formula, space group, system, method, remark, result, lab value
Pd6FeSb, No. 123, "(001) plane strained biaxially by +3%, remaining dimensions unchanged", DFT (PBEsol), -, calculated energy gap 0.00 eV, -
Al4CuGdGe2, No. 166, -, DFT (r2SCAN), -, atomic volume 18.9 Å³ per atom, -
CoPd2HfSi4, No. 6, -, hybrid DFT (HSE06), -, density of states within about 0.2 eV of the Fermi energy 0.215 states/eV per atom, -
C9Fe3O9Te2, No. 2, P = 0.5 GPa, rVV10, doubtful, hole effective mass (harmonic mean over directions) 4.175 m₀, -
Sn3S5Te, No. 156, in the Zr3S5Te lattice, rev-vdW-DF2, -, density of states within about 0.2 eV of the Fermi energy 0.262 states/eV per atom, -
La6PAs5, No. 12, shear strain of +4.5% between the [001] and [010] directions, hybrid DFT (HSE06), -, calculated energy gap 0.00 eV, -
H2Mn2O3, P-3m1, -, rev-vdW-DF2+SOC, not the ground state, largest on-site spin moment 4.472 μB; maximum absolute m_orb over all atomic sites 0.001 μB, -
K3NaNb4O12, Im-3m, -1.2% biaxial strain in the (111) plane, DFT (PBEsol), doubtful: the result may have an error that comes from the set-up or the analysis, conduction-band effective mass 0.38 m₀, -
NbHfSrNaO6, No. 216, -, DFT (r2SCAN), -, E_f -3.25 eV/atom, -
ZnMg5Se3Te3, No. 156, -, hybrid DFT (HSE06), doubtful: it includes the strain energy of another functional's geometry, E_f -1.13 eV/atom, -
SrSnS3, Pm-3m, -, DFT (r2SCAN), -, density of states within about 0.2 eV of the Fermi energy 0.395 states/eV per atom; Hill shear modulus 32.48 GPa; modulus of elasticity (Hill average) 83.08 GPa; elastic constant C11 124.1 GPa; elastic constant C12 31.94 GPa; elastic constant C44 25.62 GPa, -
Ru3Ir3Nb2, No. 164, -, DFT-LDA, -, E_f -0.35 eV/atom, -
PdS2Br6, P-1, at 8 GPa, optB88-vdW, doubtful: the gap is so narrow that the bands may be inverted, conduction-band effective mass 0.32 m₀, -
ZnAuY4, No. 123, -, BEEF-vdW, -, calculated energy gap 0.00 eV, -
CsCdAs3O6, R3, -, HSE06@PBE, -, calculated lowest direct band-gap energy E_dir 3.954 eV, -
Hg2ZnMgSeTe3, No. 39, -, vdW-DF2, doubtful: it includes the strain energy of another functional's geometry, energy difference ΔE with respect to the Pmm2 ordered configuration -6.367 meV atom⁻¹, -
Ca3SnF2, Cmcm, at 0.5 GPa, DFT (r2SCAN), -, atomic volume 22.7 Å³ per atom, -
Hf2VS6, R-3, -, vdW-DF2, -, calculated energy gap 0.00 eV, -
GaVMgO4, No. 74, -, DFT (r2SCAN), -, reflectivity R(λ = 589 nm) 10.73 %; real part of the complex refractive index at 589 nm 1.973; k at 589 nm 0.046; real part of the complex refractive index at 193 nm 2.383; k at 193 nm 0.983, -
FeCo2Ge, P4/mmm, -1.6% biaxial strain in the (001) plane, DFT (PBEsol), -, density of states within about 0.2 eV of the Fermi energy 0.867 states/eV per atom; ⟨v_F⟩ 2.454 10⁵ m/s; spin polarisation in the vicinity of the Fermi level -61.15 %; largest on-site spin moment 2.649 μB; spin-orbit-induced magnetic anisotropy energy (positive for an easy axis) -0.057 meV atom⁻¹; magnetocrystalline anisotropy energy per unit volume (positive values favor an easy axis) -0.813 MJ/m³, -
CuAg3S2, No. 88, under biaxial strain of -0.8% in the (001) plane, DFT (PBEsol), -, calculated lowest direct band-gap energy E_dir 0.905 eV, "unstrained CuAg3S2 (room-temperature tetragonal, I41/amd): band gap 1.05 eV (powder, 300 K, diffuse reflectance)"
Ti4InAs3, P63/mmc, -, DFT (r2SCAN), -, atomic volume 18.4 Å³ per atom, -
Sb2SeO6, No. 68, -, hybrid DFT (HSE06), -, calculated energy gap 2.50 eV, -
SrBaSbI, No. 160, -, TASK, -, hole effective mass (harmonic mean over directions) 0.911 m₀, -